Simulation summary

Task: estimate the r2SCAN+rVV10 result for the Zr-Pt-Sn compound ZrPt6Sn (space group #123).
Answer: bulk elastic modulus 237 GPa

Task: estimate the r2SCAN+rVV10 result for PtCd3Hg8Te8S4 (space group #8) (non-spin-polarized).
Answer: enthalpy of formation -0.23 eV atom⁻¹

Q: What does DFT-LDA give for the Ba-Ag compound BaAg2 (space group #74)?
A: The enthalpy of formation is -0.26 eV atom⁻¹.

Q: What does r2SCAN meta-GGA give for the (100) surface of Y-Pt-Zn compound YPtZn (space group #62)?
A: The work function is 2.92 eV.

Task: estimate the r2SCAN+rVV10 result for chalcopyrite silver aluminum sulfide (non-spin-polarized).
Answer: V/N 21.0 A^3/atom
In experiments on AgAlS2 (I-42d), the volume is 20.80 Å³/atom (diffraction).

Q: What does r2SCAN meta-GGA give for the Sr-Cd-Al compound SrCdAl3 (space group #107)?
A: The rms group velocity of electrons at the Fermi energy is 9.23 10⁵ m/s, the plasma energy along the a direction is 5.17 eV, the plasma frequency along the b axis is 5.17 eV and the plasma frequency for light polarized along c is 1.97 eV.

Task: estimate the r2SCANh result for Ca8Ge7SiO24 (space group P-1).
Answer: calculated electronic band gap 3.93 eV

Q: What does HSE06+D3 give for Ga4GeSb2Te (space group #121)?
A: The net magnetic moment μ is 0.00 μ_B/atom.

Q: What does r2SCAN+rVV10 give for ordered SnTe0.25S0.75(001) surface (space group #6)?
A: The E_surf is 0.26 J/m2.

Task: estimate the r2SCAN meta-GGA result for wurtzite boron phosphide.
Answer: enthalpy of formation -0.47 eV atom⁻¹
In the lab, BP (cubic, F-43m) shows a formation enthalpy of -27.6 kcal/mol (298 K).

Task: estimate the HSE06 hybrid DFT result for CuMgVO4 (copper magnesium vanadium oxide) (space group #63).
Answer: calculated electronic band gap 2.82 eV

Q: What does r2SCAN+rVV10 give for IrMo7Se16 (iridium molybdenum selenide) (space group #1)?
A: The calculated electronic band gap is 0.32 eV.

Q: What does r2SCAN meta-GGA give for AgAsSe2 (space group R-3m)?
A: The shear modulus is 26 GPa and the tensile modulus is 70 GPa.

Q: What does r2SCAN meta-GGA give for the (031) surface of Y-Mg-Co-Ni compound YMgCo2Ni2 (space group #44)?
A: The E_surf is 1.83 J/m2.

Q: What does r2SCAN meta-GGA give for Co3Sn2 (space group R-3m)?
A: The enthalpy of formation is 0.11 eV atom⁻¹.
As measured, Co3Sn2 (NiAs type, P63/mmc) has a formation enthalpy of -56.4 kJ/mol, or -0.117 eV/atom (298 K).

Q: What does r2SCAN meta-GGA give for Ca5Bi3O (calcium bismuth oxide) (space group #140)?
A: The bulk elastic modulus is 40 GPa.

Q: What does r2SCAN meta-GGA give for ZnK2SiO4 (space group #29)?
A: The CBM effective mass is 0.45 m_0.

Task: estimate the r2SCAN meta-GGA result for the Ta-V-Os compound Ta2V3Os (space group #166).
Answer: V/N 15.1 A^3/atom

Q: What does r2SCAN meta-GGA give for the (01-15) surface of Hf-V-Co compound Hf2V3Co (space group #166) (non-spin-polarized)?
A: The E_surf is 2.70 J/m2.

Task: estimate the r2SCAN for the defects, against the other code's G0W0 band edges result for tetragonal barium tungstate.
Answer: Fermi-level limit for hole doping measured upward from the one-shot GW valence band top 1.95 eV and n-type Fermi-level limit below the G₀W₀ conduction band edge 1.34 eV

Q: What does HSE06 hybrid DFT give for Na2CrF4 (space group P21/c)?
A: The calculated electronic band gap is 3.56 eV.

Q: What does r2SCAN meta-GGA give for double perovskite barium indium niobate (element: O)?
A: The formation energy of a surface O vacancy is 3.00 eV.

Task: estimate the r2SCAN meta-GGA result for the Cr-Ni-Rh compound CrNiRh2 (space group #123) (non-spin-polarized).
Answer: V/N 12.4 A^3/atom

Task: estimate the r2SCAN meta-GGA result for Cs2TeO2F4 (space group #139).
Answer: net magnetic moment μ 0.00 μ_B/atom